compound & space group & case & theory & remark & result & measured \\
\hline
Hf₅AgIn₄ & P4/mmm & - & PET-OMat-S (machine-learned potential) & - & lowest zone-center optical phonon frequency (negative if imaginary) 37.28 cm⁻¹ & - \\
FeB-type TiB & - & uniaxial [100] strain of +1.5% & BEEF-vdW & - & mean atomic volume 11 Å3/atom & unstrained TiB (Pnma): volume 10.67 Å³/atom (diffraction) \\
La₂Y₃LuO₉ & P3m1 & - & AM05 & doubtful & reciprocal of the direction-averaged inverse hole effective mass 6.768 m₀ & - \\
CdHfN₂ & P3m1 & - & B3PW91 & - & calculated direct gap E_g,dir 2.557 eV & - \\
ordered LaP₀.₈Sb₀.₂ & Immm & in the unit cell of La₅As₄Sb & DFT-PBEsol & - & density of states N(E) averaged over approximately E_F ± 0.2 eV 0.141 states/eV per atom & - \\
TiSn₃S₄Te₄ & C2 & biaxial ε_∥ = -0.75%, (100) plane & OFR2 & - & calculated VBM–CBM gap 0.0 eV & - \\
UIr2Ge2 & I4/mmm & +1% biaxial strain in the (001) plane & DFT-HSE06 & not the ground state & density of states N(E) averaged over approximately E_F ± 0.2 eV 0.369 states/eV per atom; spin polarisation in the vicinity of the Fermi level 33.91 %; highest spin magnetic moment among all atomic sites 2.703 Bohr magnetons & - \\
Tl4WO5 & I4 & - & DFT-HSE06 & - & mean atomic volume 19 Å3/atom & - \\
CO2 & Pbcn & at 3 GPa & HSE06+D3 & - & lattice parameter along the a axis 4.519 Å; b-axis lattice constant 5.959 Å; c-axis length 5.539 Å; volumetric mass density 1.960 g/cc; mean distance to the closest neighbouring atom 1.160 Å; shortest bond length from C to its first coordination sphere 1.160 Å & CO2 (solid, Pa-3) at ambient pressure: density 1.6 g/cm³ \\
C₉H₅N & P-1 & at a pressure of 4 GPa & PET-MAD-S 1.6+D3(BJ) (machine-learned potential) & - & mean atomic volume 9 Å3/atom & C9H5N (P-1) at ambient pressure: volume 11.57 Å³/atom (173 K, diffraction) \\
CsFeI₃ & P6₃/mmc & ferromagnetic (0001) sheets with alternating magnetization & DFT-r2SCAN & - & mean atomic volume 40 Å3/atom & - \\
V₁₂Cu₃Ni & I4/mmm & - & MACE-MPA-0 (machine-learned potential) & - & ΔH_f 0.0 eV atom⁻¹ & - \\
NbSn2Se2S4 & C2/m & - & r²SCAN+D3(BJ)-ATM & - & mean atomic volume 24 Å3/atom & - \\
UPt₂Ge₂ & P4/nmm & - & DFT (LDA) & - & density of states N(E) averaged over approximately E_F ± 0.2 eV 2.205 states/eV per atom; spin polarisation in the vicinity of the Fermi level 76.99 %; highest spin magnetic moment among all atomic sites 1.985 Bohr magnetons & - \\
C₂N₂Te & Cmce & at a pressure of 3 GPa & rVV10 & - & reciprocal of the direction-averaged inverse hole effective mass 0.806 m₀ & - \\
Ti3MoPd2 & P-3m1 & at 8 GPa & BEEF-vdW & - & density of states N(E) averaged over approximately E_F ± 0.4 eV 1.011 states/eV per atom & - \\
Ga2Al2PAs3 & P3m1 & +2% uniaxial strain along [0001], other dimensions held & DFT-PBEsol & - & reciprocal of the direction-averaged inverse hole effective mass 0.171 m₀; strain energy 4.194 meV/atom; σ (uniaxial, tension positive) 2.993 GPa & - \\
Pt₃Cu₄Sn & C2/m & - & r²SCAN+rVV10 & doubtful: it includes the strain energy of another functional's geometry & ΔH_f -0.2 eV atom⁻¹ & - \\
Ti3Cu4 & I4/mmm & - & MS-B86bl & - & ΔH_f -0.2 eV atom⁻¹ & formation enthalpy -68 kJ/mol, or -0.1 eV/atom (calorimetry) \\
Cd6Ni & R-3 & - & DFT-PBEsol & - & volumetric mass density 9.411 g/cc; mean distance to the closest neighbouring atom 2.829 Å; lattice parameter along the a axis 7.835 Å; c-axis length 7.300 Å; average distance from the Ni site to its 12 nearest neighbors 2.929 Å & - \\
HfSiO₄ & I4₁/amd & uniaxial [001] strain of -1% & HSE06+BSE & - & energy of the lowest optically active exciton 6.592 eV; n(589 nm) with excitonic effects 2.015 & - \\
Sr2LuFeO6 & Fm-3m & +1% biaxial strain in the (001) plane & DFT-r2SCAN & not the ground state & highest spin magnetic moment among all atomic sites 2.581 Bohr magnetons; strain energy 2.375 meV/atom; average in-plane normal stress (+ tensile, − compressive) 3.298 GPa & - \\
TaTiCo₁₀ & Pmmm & - & SevenNet-0 (machine-learned potential) & - & mean atomic volume 11 Å3/atom & - \\
ordered Cs₁.₅Rb₀.₅KSb & P3m1 & - & PET-MAD-S 1.6 (machine-learned potential) & without LO-TO splitting & top zone-centre optical mode 113 cm⁻¹ & - \\